Calculated properties

## trigonal Al₂AsSb (P3m1, No. 156), +2% [0001] uniaxial strain
GW (G0W0 from PBE) results
calculated smallest direct gap: 0.681 eV

## tetragonal YAlAs₂ (P4/mmm, No. 123)
DFT-LDA results
remark: doubtful
density of states within about 0.2 eV of the Fermi level: 0.249 states/eV per atom

## tetragonal CrAu₄ (I4/m, No. 87)
r²SCAN results
calculated band gap: 0.00 eV

## rhombohedral Zr₃Co₈Al (R3m, No. 160)
GGA-PBE results
density of states within about 0.4 eV of the Fermi level: 1.285 states/eV per atom
spin polarisation near the Fermi level: -34.82 %
largest spin moment on one atom: 0.867 μB

## orthorhombic Fe₃Ni₃AlSb (Amm2, No. 38)
GGA-PBE results
net magnetic moment: 0.80 μB per atom

## monoclinic K₂SnCl₆
PET-OMAD-S (machine-learned potential) results
formation energy: -1.52 eV per atom
observed: K2SnCl6 (Fm-3m): formation enthalpy -1518 kJ/mol (single crystal, 298 K)

## hexagonal TiMoGe₂ (P6̄m2, No. 187), (0001) in-plane biaxial strain of +1.6%
GGA-PBE results
density of states within about 0.2 eV of the Fermi level: 0.667 states/eV per atom
mean Fermi velocity: 3.439 10⁵ m/s
energy relative to the unstrained cell: 3.767 meV/atom
mean in-plane stress, positive in tension: 2.061 GPa

## antifluorite Mg₂Sn
GGA-PBE results
density: 3.520 g/cm³
mean distance to the nearest neighbour: 2.949 Å
lattice constant a: 6.809 Å
mean distance from the Sn site to its 8 nearest neighbours: 2.949 Å
observed: density 3.6 g/cm³ (antifluorite), a = 6.765 Å (300 K)

## cubic diamond (C), ε_biax = -1.5% in the (001) plane, all other strains zero
PBEsol+D3 results
mean electron effective mass: 0.39 electron masses
observed: unstrained C (diamond, Fd-3m): electron mass 0.386 m_e (single crystal, conductivity, time-resolved cyclotron resonance)

## alpha-GaAsO₄ (P3₁21, No. 152), (0001) in-plane biaxial strain of +2%
RPBE results
calculated band gap: 3.16 eV

## NaNbO3 (Pm-3m)
GGA-PBEsol results
calculated smallest direct gap: 2.389 eV
observed: NaNbO3 (Pbcm): smallest direct gap 4.45 eV (295 K, spectroscopic ellipsometry)

## orthorhombic CaZn₃O₄ (Amm2, No. 38), (010) in-plane biaxial strain of +2%
rigid-ion Morse (force field) results
energy relative to the unstrained cell: 6.006 meV/atom
mean in-plane stress, positive in tension: 3.448 GPa

## rhombohedral EuMnO₂ (R3̄m, No. 166), (0001) in-plane biaxial strain of +2%
GGA-PBE results
remark: not the ground state
volume: 13.9 Å³ per atom

## trigonal MoReSe₃Te (P3m1, No. 156), at p = 6 GPa
r2SCAN+D3(BJ) results
lattice constant a: 3.330 Å
lattice constant c: 12.36 Å
density: 9.050 g/cm³
mean distance to the nearest neighbour: 2.532 Å

## rhombohedral W₄SeS₇ (R3m, No. 160), (0001) in-plane biaxial strain of +1%
PBE+D3(BJ) results
lattice constant a: 6.407 Å
lattice constant c: 18.20 Å
density: 7.998 g/cm³
mean distance to the nearest neighbour: 2.424 Å
shortest distance from W to its first shell of neighbours: 2.414 Å
longest distance from W to its first shell of neighbours: 2.536 Å

## tetragonal CaBaZr₂O₆ (P4mm, No. 99)
DFT-LDA results
volume: 14.0 Å³ per atom